Task: estimate the r²SCANh result for tetragonal GaCu16B15S32 (P-4, tetragonal).
Answer: calculated bandgap energy 2.64 eV

Task: estimate the HSE06 with spin-orbit coupling where it matters, averaged at 300 K, over all directions result for orthorhombic AlBeZnAgTe4 (P222, orthorhombic).
Answer: average hole effective mass (HSE06) 0.41 m_0

Task: estimate the r²SCAN+rVV10 result for monoclinic K3Si2As3 (Cm, monoclinic) (spin-restricted).
Answer: ρ_calc 2.66 g/cm3 and cohesive energy Ec 3.11 eV atom⁻¹

Q: What does HSE06 hybrid DFT give for tetragonal lithium borocarbide (I4/mcm, tetragonal)?
A: The calculated bandgap energy is 1.34 eV.

Task: estimate the r2SCAN meta-GGA result for orthorhombic CuNiMg (Imma, orthorhombic).
Answer: modulus of rigidity 55 GPa and E-modulus 143 GPa

Q: What does the RPA on formation and cohesion (on r²SCAN's orbitals) give for α-iron(III) oxide (remark: from ferromagnetic bcc Fe and O2 molecules)?
A: The formation energy from exact exchange plus RPA correlation (EXX+RPA) is -1.71 eV atom⁻¹.
Measurements on Fe2O3 (R-3c) find a formation enthalpy of -824.2 kJ/mol (haematite, 298.15 K).

Q: What does r²SCAN+rVV10 give for the (101) surface of Hg2GeTe2Se2 (C2)?
A: The surface energy σ is 0.42 J/m^2.

Task: estimate the GGA-PBEsol result for orthorhombic Bi2Na (Immm, orthorhombic).
Answer: magnetic moment 0.00 μB/atom

Q: What does r2SCAN meta-GGA give for the triclinic Au7Cu11Si2(101) surface (P1, triclinic)?
A: The surface energy σ is 1.26 J/m^2.

Q: What does r2SCAN meta-GGA give for rhombohedral Sc29S35 (R-3, rhombohedral)?
A: The bulk modulus B is 65 GPa.

Task: estimate the HSE06 hybrid DFT result for CuS (Pbca).
Answer: calculated bandgap energy 1.56 eV

Task: estimate the r2SCAN meta-GGA result for cubic Co4Cu3CaO12 (Im-3, cubic).
Answer: bulk modulus B 231 GPa

Q: What does r2SCAN meta-GGA give for trigonal HfSc2N3 (P-3m1, trigonal)?
A: The formation energy per atom is -2.13 eV atom⁻¹.

Task: estimate the r2SCAN meta-GGA result for rhombohedral BeCd3S8 (R3, rhombohedral).
Answer: bulk modulus B 39 GPa

Task: estimate the HSE06 hybrid DFT result for KCuZrS3 (Cmcm).
Answer: calculated bandgap energy 1.47 eV
Experiment gives KCuZrS3 (Cmcm) a band gap of 1.4 eV (powder, diffuse reflectance).

Task: estimate the r2SCAN meta-GGA result for the orthorhombic Nb9Ru7O32(100) surface (Fmm2, orthorhombic).
Answer: surface energy σ 1.20 J/m^2